Calculated properties

CoFe3HfLu [R3m] by r2SCAN -> max. atomic moment 2.58 Bohr magnetons, saturation magnetisation μ_0M_s 0.92 T, absolute spin polarisation at the Fermi level 1 %, lowest energy among non-FM spin configurations, referenced to FM 157 meV per magnetic atom
NaK4As2 [R-3m] by r²SCAN+rVV10 (remark: the magnetic order is undecided) -> max. atomic moment 0.26 Bohr magnetons, saturation magnetisation μ_0M_s 0.04 T, absolute spin polarisation at the Fermi level 100 %, lowest energy among non-FM spin configurations, referenced to FM 1 meV per magnetic atom
Cu5O6 [C2/m] by r²SCAN+rVV10 (remark: the magnetic order is undecided) -> max. atomic moment 0.56 Bohr magnetons, saturation magnetisation μ_0M_s 0.00 T, absolute spin polarisation at the Fermi level 0.0 %, lowest energy among non-FM spin configurations, referenced to FM -11 meV per magnetic atom
Mn2Mg2AsBr5 [R-3m] by r²SCAN+U+rVV10 -> max. atomic moment 4.51 Bohr magnetons, saturation magnetisation μ_0M_s 0.00 T, lowest energy among non-FM spin configurations, referenced to FM -173 meV per magnetic atom
Pd6Mn6Ge5 [P-62m] by r2SCAN -> max. atomic moment 3.91 Bohr magnetons, saturation magnetisation μ_0M_s 1.04 T, absolute spin polarisation at the Fermi level 49 %, lowest energy among non-FM spin configurations, referenced to FM 40 meV per magnetic atom
SrN2 [I4/mmm] by r2SCAN -> max. atomic moment 0.27 Bohr magnetons, saturation magnetisation μ_0M_s 0.00 T, absolute spin polarisation at the Fermi level 0.0 %, lowest energy among non-FM spin configurations, referenced to FM -65 meV per magnetic atom
C14 Laves phase Mn2Th by r2SCAN -> max. atomic moment 3.81 Bohr magnetons, saturation magnetisation μ_0M_s 0.03 T, absolute spin polarisation at the Fermi level 1 %, lowest energy among non-FM spin configurations, referenced to FM -136 meV per magnetic atom
Fe2KP2 [I4/mmm] by r2SCAN -> max. atomic moment 2.60 Bohr magnetons, saturation magnetisation μ_0M_s 0.00 T, lowest energy among non-FM spin configurations, referenced to FM -251 meV per magnetic atom
monoclinic V2O3 by r2SCAN -> max. atomic moment 1.37 Bohr magnetons, saturation magnetisation μ_0M_s 0.00 T, absolute spin polarisation at the Fermi level 0.0 %, lowest energy among non-FM spin configurations, referenced to FM -23 meV per magnetic atom [experiment: ordered moment 1.2 μB (monoclinic, for V, low-temperature insulating phase)]
Mn2Na3O5 [P1] by r²SCAN+U -> max. atomic moment 3.31 Bohr magnetons, saturation magnetisation μ_0M_s 0.78 T, lowest energy among non-FM spin configurations, referenced to FM 0.9 meV per magnetic atom
GaPd3La3P2 [P6_3/mmc] by r2SCAN -> max. atomic moment 0.07 Bohr magnetons, saturation magnetisation μ_0M_s 0.03 T, absolute spin polarisation at the Fermi level 33 %, lowest energy among non-FM spin configurations, referenced to FM 5 meV per magnetic atom
PdBF5 [P2_1] by r2SCAN -> max. atomic moment 1.29 Bohr magnetons, saturation magnetisation μ_0M_s 0.00 T, lowest energy among non-FM spin configurations, referenced to FM -68 meV per magnetic atom
Fe2KAs2 [I4/mmm] by r2SCAN -> max. atomic moment 2.94 Bohr magnetons, saturation magnetisation μ_0M_s 0.00 T, lowest energy among non-FM spin configurations, referenced to FM -329.1 meV per magnetic atom
Mn8Ni6Ge3 [Pm-3m] by r2SCAN -> max. atomic moment 3.64 Bohr magnetons, saturation magnetisation μ_0M_s 0.00 T, absolute spin polarisation at the Fermi level 0.0 %, lowest energy among non-FM spin configurations, referenced to FM -60 meV per magnetic atom
CrFeLi2O4 [P2/c] by PBE -> max. atomic moment 3.62 Bohr magnetons, saturation magnetisation μ_0M_s 0.00 T, lowest energy among non-FM spin configurations, referenced to FM -141 meV per magnetic atom
Cr2F5 [P-1] by r2SCAN -> max. atomic moment 2.81 Bohr magnetons, saturation magnetisation μ_0M_s 0.00 T, lowest energy among non-FM spin configurations, referenced to FM -117 meV per magnetic atom [experiment: Cr2F5 (C2/c): ordered moment 2.66 μB (for Cr, 2 K, neutron powder diffraction)]
MnS2 [Pa-3] by PBE -> max. atomic moment 1.05 Bohr magnetons, saturation magnetisation μ_0M_s 0.28 T, absolute spin polarisation at the Fermi level 86 %, lowest energy among non-FM spin configurations, referenced to FM 6 meV per magnetic atom [experiment: MnS2 (pyrite, Pa-3): ordered moment 5 μB (for Mn)]
Fe2BiCsO5 [P4/mmm] by r²SCAN+rVV10 -> max. atomic moment 3.57 Bohr magnetons, saturation magnetisation μ_0M_s 0.00 T, lowest energy among non-FM spin configurations, referenced to FM -362.4 meV per magnetic atom
FeMnCsTe3 [Imm2] by r²SCAN+rVV10 -> max. atomic moment 4.07 Bohr magnetons, saturation magnetisation μ_0M_s 0.00 T, lowest energy among non-FM spin configurations, referenced to FM -313 meV per magnetic atom
Be7Mn6 [R-3m] by r2SCAN -> max. atomic moment 3.28 Bohr magnetons, saturation magnetisation μ_0M_s 0.00 T, absolute spin polarisation at the Fermi level 0.0 %, lowest energy among non-FM spin configurations, referenced to FM -210 meV per magnetic atom
IrCr3N [P-4m2] by PBEsol -> max. atomic moment 0.74 Bohr magnetons, saturation magnetisation μ_0M_s 0.07 T, absolute spin polarisation at the Fermi level 16 %, lowest energy among non-FM spin configurations, referenced to FM 20 meV per magnetic atom
Ba3MnRu2O9 [R-3m] by r²SCAN+U -> max. atomic moment 2.57 Bohr magnetons, saturation magnetisation μ_0M_s 0.06 T, absolute spin polarisation at the Fermi level 100 %, lowest energy among non-FM spin configurations, referenced to FM -44 meV per magnetic atom
MgY2Ge2 [Immm] by r2SCAN (remark: the magnetic order is undecided) -> max. atomic moment 0.15 Bohr magnetons, saturation magnetisation μ_0M_s 0.09 T, absolute spin polarisation at the Fermi level 19 %, lowest energy among non-FM spin configurations, referenced to FM 3.8 meV per magnetic atom
MnSmB2 [Pnma] by r2SCAN (remark: 4f moments left out) -> max. atomic moment 2.64 Bohr magnetons, saturation magnetisation μ_0M_s 0.49 T, absolute spin polarisation at the Fermi level 60 %, lowest energy among non-FM spin configurations, referenced to FM 19 meV per magnetic atom
NpIrSi [Pnma] by PBE -> max. atomic moment 3.28 Bohr magnetons, saturation magnetisation μ_0M_s 0.00 T, absolute spin polarisation at the Fermi level 0.0 %, lowest energy among non-FM spin configurations, referenced to FM -29 meV per magnetic atom
Fe2SrBaO5 [Immm] by r2SCAN -> max. atomic moment 3.47 Bohr magnetons, saturation magnetisation μ_0M_s 0.00 T, lowest energy among non-FM spin configurations, referenced to FM -307 meV per magnetic atom
Ni3SrO6 [Cm] by r²SCAN+rVV10 -> max. atomic moment 1.57 Bohr magnetons, saturation magnetisation μ_0M_s 0.00 T, lowest energy among non-FM spin configurations, referenced to FM -6 meV per magnetic atom
Co2VNbSb2 [I-42d] by PBE -> max. atomic moment 1.73 Bohr magnetons, saturation magnetisation μ_0M_s 0.22 T, absolute spin polarisation at the Fermi level 100 %, lowest energy among non-FM spin configurations, referenced to FM 48 meV per magnetic atom
TiMnO4 [I4_1md] by r²SCAN+U -> max. atomic moment 2.57 Bohr magnetons, saturation magnetisation μ_0M_s 0.00 T, lowest energy among non-FM spin configurations, referenced to FM -3 meV per magnetic atom
NaMn2O3(OH) [Cmc21] by r²SCAN+U+rVV10 -> max. atomic moment 3.32 Bohr magnetons, saturation magnetisation μ_0M_s 0.00 T, lowest energy among non-FM spin configurations, referenced to FM -78 meV per magnetic atom
NiPdO3 [R-3] by r²SCAN+rVV10 -> max. atomic moment 1.54 Bohr magnetons, saturation magnetisation μ_0M_s 0.00 T, lowest energy among non-FM spin configurations, referenced to FM -15 meV per magnetic atom
AuRuMn4 [P4/mmm] by r2SCAN -> max. atomic moment 3.90 Bohr magnetons, saturation magnetisation μ_0M_s 0.00 T, absolute spin polarisation at the Fermi level 0.0 %, lowest energy among non-FM spin configurations, referenced to FM -328 meV per magnetic atom